Task: estimate the PET-OMat-S (machine-learned potential) result for CuVSSe (Pmm2).
Answer: cell volume per atom 20.5 A^3/atom

Q: What does PBEsol give for Rb2HgF4 (I4/mmm) (at 0.5 GPa)?
A: The direction-averaged hole mass m_h (harmonic mean) is 0.820 m0.

Q: What does PET-MAD-S 1.6 (machine-learned potential) give for Ba2Ag2CSe (P-6m2)?
A: The C44 is 17.11 GPa.

Q: What does PBE give for AuGaSSe (I212121)?
A: The formation energy per atom is -0.35 eV/atom.

Q: What does HSE06@PBE give for InGaSe2 (R3m) (remark: doubtful: the step to a band edge, which was taken from another method's bands, may not hold here)?
A: The calculated minimum direct band gap is 0.746 eV.

Task: estimate the PBE result for TlAlH4 (I4/mcm).
Answer: D_calc 5.367 g/cc, avg. NN distance r_NN 1.914 Å, unit-cell parameter a 4.897 Å, c-axis lattice parameter 12.15 Å and H-site bond distance averaged over the first neighbor shell 1.753 Å

Q: What does PBE give for Hf2Ti2CN3 (R-3m) (+4.5% uniaxial strain along [0001], other dimensions held)?
A: The D(E) averaged from about 0.2 eV below to about 0.2 eV above E_F is 0.360 states/eV per atom, the energy relative to the unstrained structure is 30.18 meV/atom and the σ_uniaxial (tensile > 0) is 19.20 GPa.

Q: What does rigid-ion Morse (force field) give for Mg4GeSiO8 (P3m1) (+0.8% uniaxial strain along [0001])?
A: The cell volume per atom is 11.1 A^3/atom.

Q: What does PBE+SOC give for MoWO5 (I4mm) (at 3 GPa)?
A: The cell volume per atom is 17.5 A^3/atom.

Q: What does PBE give for Ta5NbSb2 (P-4m2) (+2% biaxial strain in the (001) plane, other dimensions held)?
A: The D(E) averaged from about 0.2 eV below to about 0.2 eV above E_F is 0.421 states/eV per atom, the energy relative to the unstrained structure is 19.63 meV/atom and the direction-averaged in-plane stress σ_ip (positive for tension) is 8.170 GPa.

Q: What does LDA give for graphite (carbon) (P6_3/mmc) (+3% biaxial strain in the (0001) plane, other dimensions held)?
A: The energy relative to the unstrained structure is 56.16 meV/atom and the direction-averaged in-plane stress σ_ip (positive for tension) is 34.18 GPa.

Task: estimate the PBE result for TlGaF4 (I-4m2).
Answer: direction-averaged hole mass m_h (harmonic mean) 1.525 m0, Voigt–Reuss–Hill shear modulus 5.21 GPa, Hill-averaged Young's modulus 14.33 GPa, C11 33.14 GPa and C12 17.54 GPa

Task: estimate the PBE result for Sr2LaFeO6 (R-3) (remark: doubtful).
Answer: direction-averaged hole mass m_h (harmonic mean) 2.308 m0

Task: estimate the PBEsol result for Mn2TeSe (P-6m2) (at 3 GPa).
Answer: unit-cell parameter a 4.264 Å, c-axis lattice parameter 18.21 Å, D_calc 5.499 g/cc, avg. NN distance r_NN 2.505 Å and Mn-site bond distance averaged over the first neighbor shell 2.514 Å

Q: What does r2SCAN give for GaAl3Sb2As2 (Pm) (-1% uniaxial strain along [010])?
A: The cell volume per atom is 25.8 A^3/atom.

Q: What does PET-OMat-S+D3(BJ) (machine-learned potential) give for Al3BN4 (Pm) (at 4 GPa)?
A: The cell volume per atom is 9.1 A^3/atom.

Task: estimate the PBE+D3(BJ) result for Al4TeSe2S (P3m1) (remark: without LO-TO splitting).
Answer: ω_max(Γ) 461 cm-1

Q: What does PBE give for Ni6Ga6Sb (Immm)?
A: The unit-cell parameter a is 5.071 Å, the b is 8.152 Å and the c-axis lattice parameter is 8.815 Å.

Q: What does PBE give for ScAlN2 (R-3m) (+2% biaxial strain in the (11-20) plane)?
A: The cell volume per atom is 10.3 A^3/atom.

Task: estimate the LAK result for MoN (P63/mmc) (+5.4% shear strain between [1-100] and [0001]).
Answer: D(E) averaged from about 0.2 eV below to about 0.2 eV above E_F 0.367 states/eV per atom

Q: What does r2SCAN give for YHF (F-43m) (at 12 GPa) (remark: without LO-TO splitting)?
A: The ω_max(Γ) is 1085 cm-1.

Task: estimate the MACE-MPA-0 (machine-learned potential) result for CaSrO2 (P4/mmm).
Answer: cell volume per atom 15.9 A^3/atom

Q: What does HSE06 give for WSi2O6 (C222)?
A: The calculated minimum direct band gap is 2.298 eV.

Task: estimate the PBEsol result for Fe4Mn (I4/mmm).
Answer: formation energy per atom 0.03 eV/atom

Q: What does PBE give for GeSi3O8 (Cmmm) (-3% biaxial strain in the (010) plane)?
A: The energy relative to the unstrained structure is 38.87 meV/atom and the direction-averaged in-plane stress σ_ip (positive for tension) is -26.20 GPa.

As measured, unstrained MnCr2O4 (Fd-3m) has a volume of 10.72 Å³/atom (diffraction).
Task: estimate the PBEsol result for MnCr2O4 (I41md) (-1.5% biaxial strain in the (100) plane).
Answer: cell volume per atom 10.2 A^3/atom

Task: estimate the PBEsol result for Cd3SiS (P3m1).
Answer: cell volume per atom 20.7 A^3/atom

Task: estimate the LDA result for In3Ga2AlN6 (Cm) (+0.5% uniaxial strain along [001]).
Answer: calculated bandgap 0.53 eV

Task: estimate the LDA result for MnBN2 (P-3m1) (at 8 GPa) (remark: doubtful).
Answer: highest spin moment of any atom 0.013 Bohr magnetons and spin polarization near E_F -35.57 %

Q: What does PBEsol give for a 2D sheet of Sb2S3 (antimony sulfide) (+0.75% biaxial strain in its plane)?
A: The IP is 5.40 eV.

Task: estimate the WC result for CaMnFeP2 (I-4m2).
Answer: cell volume per atom 14.2 A^3/atom

Q: What does PBE give for Ti2ZrMoC4 (C2/m)?
A: The D(E) averaged from about 0.2 eV below to about 0.2 eV above E_F is 0.348 states/eV per atom.